DFT results

| Crystal | Symmetry | System | Theory | Remark | Result | experiment |
|---|---|---|---|---|---|---|
| WFeGa2Ge2 | P-4m2 | - | r²SCAN | - | computed bandgap 0.00 eV | - |
| hexagonal RhCo(11-20) surface | P-6m2, No. 187 | 9.2 Å film | GGA-PBEsol | - | magnetization M 1.33 Bohr magnetons per atom | - |
| orthorhombic BPC2(110) surface | P222_1, No. 17 | 5.7 Å film | HSE06@PBE | - | computed bandgap 0.48 eV | - |
| rhombohedral ordered AlP0.8As0.2(11-20) surface | R3m, No. 160 | 3.9 Å film | LDA | - | mean nearest-neighbor separation 2.294 Å; film thickness measured between the outermost atomic centers 2.590 Å; shortest interatomic distance d_min 2.279 Å | - |
| hcp yttrium(10-11) surface | - | 5.4 Å film | r²SCAN | - | vacuum work function 3.21 eV | Y (P63/mmc): work function = 2.95 eV (zero-temperature intercept of linear fit in T) |
| monoclinic NiSeS(001) surface | P2_1/c, No. 14 | 5.7 Å film | GGA-PBEsol | doubtful | electronic density of states near the Fermi level (within about 0.2 eV) 0.474 states/eV per atom | - |
| rhombohedral ordered In0.5Ga0.5N | R-3m, No. 166 | - | GGA-PBEsol | - | lattice parameter along the a axis 3.136 Å; lattice parameter c 15.44 Å; mass density 8.050 g/cm^3; mean nearest-neighbor separation 2.188 Å; shortest interatomic distance d_min 2.152 Å | - |
| tetragonal LaIrGe3(100) surface | I4mm, No. 107 | 4.5 Å film | GGA-PBE | - | electronic density of states near the Fermi level (within about 0.2 eV) 0.686 states/eV per atom | - |
| rhombohedral Y2Ni2SiTe(11-20) surface | R3m, No. 160 | 8.6 Å film | GGA-PBE | - | ionization potential 2.73 eV | - |
| gamma-indium monoselenide | R3m, No. 160 | - | r2SCAN+D3(BJ) | doubtful: it includes the strain energy of another functional's geometry | E_f -0.67 eV per atom | formation enthalpy = -118 kJ/mol, or -0.611 eV per atom (at 298 K) |
| rhombohedral AlB6N7 | R3, No. 146 | - | rVV10 | - | lattice parameter along the a axis 6.802 Å; lattice parameter c 9.959 Å | - |
| NbWCN | Cm | (010) surface, 8.7 Å film | LDA | - | electronic density of states near the Fermi level (within about 0.2 eV) 0.525 states/eV per atom | - |